{"formula": "Ni2In-type dicobalt germanide", "xc": "r2SCAN", "volume [A^3/atom]": 11.2}
{"formula": "Al4AsP3", "sg": "#38", "xc": "LDA", "volume [A^3/atom]": 20.6}
{"formula": "vacancy-ordered double perovskite cesium hexachloroplatinate(IV)", "case": "+0.75% (001) biaxial strain", "expt.": "unstrained Cs2PtCl6 (Fm-3m): volume 29.35 Å³/atom (diffraction)", "xc": "CHGNet 0.3.0 (machine-learned potential)", "volume [A^3/atom]": 31.9}
{"formula": "AgCuInNi3", "sg": "#187", "xc": "PBEsol", "volume [A^3/atom]": 13.3}
{"formula": "O5SnW", "sg": "#107", "case": "under 3 GPa pressure", "xc": "PBEsol", "volume [A^3/atom]": 18.2}
{"formula": "Cu2MnZr", "sg": "#99", "xc": "PBEsol", "volume [A^3/atom]": 14.5}
{"formula": "AgTaO3", "sg": "R-3c", "expt.": "AgTaO3 (R3c): volume 12.10 Å³/atom (diffraction)", "xc": "PET-MAD-S 1.6 (machine-learned potential)", "volume [A^3/atom]": 12.0}
{"formula": "Ca2SnO4", "sg": "Pbam", "case": "-1% uniaxial strain along [001]", "expt.": "unstrained Ca2SnO4 (Pbam): volume 13.02 Å³/atom (diffraction)", "xc": "PBE", "volume [A^3/atom]": 13.4}
{"formula": "Ge2HfTiO6", "sg": "P4/mmm", "xc": "MACE-MPA-0 (machine-learned potential)", "volume [A^3/atom]": 12.9}
{"formula": "NbO6Sr2Ti", "sg": "#123", "case": "-0.8% (100) biaxial strain", "xc": "CHGNet 0.3.0 (machine-learned potential)", "volume [A^3/atom]": 12.9}
{"formula": "B2 MoTa", "xc": "PBE", "volume [A^3/atom]": 16.8}
{"formula": "Al2CdO6Sn", "sg": "#164", "xc": "r²SCAN+D3(BJ)", "volume [A^3/atom]": 11.5}
{"formula": "Ag5In3O4", "sg": "#12", "xc": "PBE", "volume [A^3/atom]": 20.4}
{"formula": "LT-GePtTi", "case": "+1.6% uniaxial strain parallel to [001]", "xc": "PET-OMAD-S (machine-learned potential)", "volume [A^3/atom]": 17.3}
{"formula": "SiO2", "sg": "P6222", "expt.": "volume 13.23 Å³/atom (diffraction)", "xc": "PBEsol", "volume [A^3/atom]": 13.8}
{"formula": "Li2Lu", "sg": "#227", "xc": "SevenNet-l3i5 (machine-learned potential)", "volume [A^3/atom]": 22.2}
{"formula": "Ba2CuHgO4", "sg": "#123", "case": "+3% (001) biaxial strain", "xc": "r2SCAN", "volume [A^3/atom]": 18.9}
{"formula": "AlBN2", "sg": "#12", "xc": "rev-vdW-DF2", "volume [A^3/atom]": 10.9}
{"formula": "BGa2InP4", "sg": "#156", "xc": "GFN1-xTB (tight binding)", "volume [A^3/atom]": 20.6}
{"formula": "InGaTe3", "sg": "R32", "xc": "PBE", "volume [A^3/atom]": 31.0}
{"formula": "AuGaSTe", "sg": "#160", "xc": "LDA", "volume [A^3/atom]": 24.7}
{"formula": "β-tin Ge", "sg": "I41/amd", "expt.": "Ge (Fd-3m): volume 22.63 Å³/atom (diffraction)", "xc": "PET-OMat-S (machine-learned potential)", "volume [A^3/atom]": 19.3}
{"formula": "In2SSe2", "sg": "P-3m1", "case": "-2% biaxial strain in the (0001) plane", "xc": "PET-OMat-S+D3(BJ) (machine-learned potential)", "volume [A^3/atom]": 23.7}
{"formula": "C6La", "sg": "#194", "xc": "PBEsol", "volume [A^3/atom]": 10.9}